Computed values

crystal  symmetry  system  functional  result  experimental value
hafnium(IV) silicate  I4_1/amd, no. 141  -  HSE06  HSE06 Raman efficiency of the most intense line above 50 cm⁻¹ 50.5 10⁻⁹ per cm and steradian; total Raman scattering efficiency above 50 cm⁻¹ (HSE06, LO modes excluded) 170.8 10⁻⁹ per cm and steradian; fraction of the total integrated Raman intensity in the strongest peak (HSE06) 30 %; ω_max(Γ) in HSE06 without LO-TO splitting 1030 cm⁻¹  highest zone-centre phonon = 1022 cm⁻¹ (powder, Raman spectroscopy)
Zn3InPSe3  R3m  temperature: 300  Boltzmann equation in PET-MAD, on a structure that the potential relaxed and DFT didn't  mean phonon thermal conductivity κph at room temperature from the Peierls-Boltzmann equation with a learned interatomic potential 14.45 W/m·K; κL along the highest-κL direction (BTE, MLIP, 300 K) 15.61 W/m·K; lowest principal lattice thermal conductivity (LTC) at room temperature from a phonon BTE calculation with a machine learning potential (MLP) 12.13 W/m·K; κph anisotropy ratio (max/min, 300 K, MLFF + BTE) 1.29; direction-averaged LTC in the isotopically pure limit at room temperature (MLP-based phonon BTE) 15.18 W/m·K; average phonon broadening relative to mode frequency at room temperature from the BTE with a machine-learning force field 0.89 %  -
Cu2 H1  P-3m1, no. 164  -  r2SCAN+rVV10  atomic volume 8.4 A^3/atom  -
Au1 Bi8 Hf4 Rh9 Sn2 Zr6  P-4, no. 81  -  HSE06  calculated lowest direct bandgap 1.26 eV  -
Cu3 Nb1  Cmcm, no. 63  -  r2SCAN  K0 173 GPa  -
Rb2Si4O9  P-1  -  r2SCAN0  atomic volume 17.1 A^3/atom  -
Cd1 Te3(211) slab  Im-3m, no. 229  -  r2SCAN+rVV10  work function Φ 4.74 eV  -
B6 Hf2 Ti1  P6/mmm, no. 191  -  r2SCAN  K0 257 GPa  -
Ag1 K2 Li1 Se1 Te1  P4/nmm, no. 129  -  r2SCAN  mass density 4.01 g/cm3; E_compound − E_competing phases 24 meV atom⁻¹; energy of cohesion 2.89 eV per atom  -
Mn1 Po1  P6_3/mmc, no. 194  -  r2SCAN  elastic shear modulus 20 GPa; elastic modulus (E) 52 GPa  -
Cl4 Ga7 Hf8 N8 S2  P-3, no. 147  wavelength: 633, thickness: 10  r2SCAN+rVV10  absolute reflectance anisotropy between polarizations at 633 nm 61 points  -
Ag3 Cd1 Pd4  I4/mmm, no. 139  -  PBEsol  atomic volume 15.8 A^3/atom  -
Ge1 Mg2 O6 Ti1  R3, no. 146  -  r2SCAN  formation energy -2.77 eV per atom  -
Al1 C8 Si7  F-43m, no. 216  -  r2SCAN  mass density 3.14 g/cm3; E_compound − E_competing phases 102 meV atom⁻¹; energy of cohesion 6.26 eV per atom; electronic density of states at the Fermi level N(EF) 0.30 per eV per atom  -
titanium triselenide  P2_1/m, no. 11  -  Boltzmann transport in two models of scattering (r2SCAN's bands fitted to HSE06's, with spin-orbit coupling)  two-signed S(600 K) 80 uV/K  -
La4Ni2ZrTiO12  P-1  -  r2SCAN+U  site magnetic moment (max.) 1.66 μ_B; magnetisation μ0M 0.00 T; energy of the lowest non-ferromagnetic order relative to the ferromagnetic state -65 meV per magnetic atom  -
Ca5Ge4Te9  P-3m1  -  r2SCANh  calculated lowest direct bandgap 2.24 eV; calculated band gap with SOC 1.99 eV; mass density 5.02 g/cm3; E_compound − E_competing phases 103 meV atom⁻¹  -
BaLaN4  C2  (110) surface  r2SCAN  E_surf 0.78 J m-2  -
Ni3 Pt13  Amm2, no. 38  -  r2SCAN  site magnetic moment (max.) 1.16 μ_B; magnetisation μ0M 0.34 T; magnitude of the spin polarisation P at the Fermi energy 41 %; energy of the lowest non-ferromagnetic order relative to the ferromagnetic state 7 meV per magnetic atom  -
Bi1 Li1 Sr1  Pnma, no. 62  -  r2SCAN  mass density 5.79 g/cm3; E_compound − E_competing phases -77 meV atom⁻¹; energy of cohesion 2.89 eV per atom  -
Ag1 S2 V1  Cm, no. 8  -  r2SCAN+rVV10  mass density 5.12 g/cm3; energy of cohesion 4.37 eV per atom  -
Be3 Cu2 O4  R-3m, no. 166  -  r2SCAN+U  calculated VBM–CBM gap 2.55 eV  -
Cu1 Ir2 Ni2  C2/m, no. 12  -  r2SCAN+rVV10  formation energy 0.07 eV per atom  -
Al12 Be12 Li5  I-43m, no. 217  -  r2SCAN  magnetic moment 0.00 Bohr magnetons per atom  -